Within DFT-HSE06, tetragonal K₂PtSiTe₄ (I4/mcm) is found to have a calculated smallest direct gap of 2.11 eV and a calculated SOC-corrected band gap of 1.82 eV.
In the lab, Li3TaO4 (C2/c) shows a smallest direct gap of 4.85 eV (diffuse reflectance). β-lithium orthotantalate was studied in DFT-HSE06, where its calculated smallest direct gap equals 6.31 eV and its calculated SOC-corrected band gap equals 6.21 eV.
tetragonal Bi₂ZnO₄ (P4₂/mbc) was studied in DFT-HSE06, where its calculated smallest direct gap equals 3.58 eV.
Experiment gives SnSe2 (CdI2 type (C6), P-3m1) a band gap of 1.0 eV (indirect). Experiment gives SnSe2 (CdI2 type, P-3m1) a smallest direct gap of 1.62 eV (single crystal, 300 K, forbidden direct transitions, optical absorption edge). Within DFT-HSE06, tetragonal tin(IV) selenide (I4̄2d) is found to have a calculated smallest direct gap of 2.02 eV and a calculated SOC-corrected band gap of 1.93 eV.
Measurements on Ta2O5 (Amm2) find a band gap of 4.0 eV (powder, diffuse reflectance). Within DFT-HSE06, monoclinic tantala (Cm) is found to have a calculated smallest direct gap of 4.39 eV.
Within HSE06+D3, rhombohedral AlGeSe (R3̄m) is found to have a calculated smallest direct gap of 1.49 eV, a calculated SOC-corrected band gap of 1.06 eV, a mass density of 4.25 g/cm3 and an E_compound − E_competing phases of 15 meV/atom.
Mg4CdO5 (I4/m) was studied in DFT-HSE06, where its calculated smallest direct gap equals 4.91 eV.
Within DFT-HSE06, tetragonal La₂Pd₂O₅ (P4₂/m) is found to have a calculated smallest direct gap of 2.96 eV.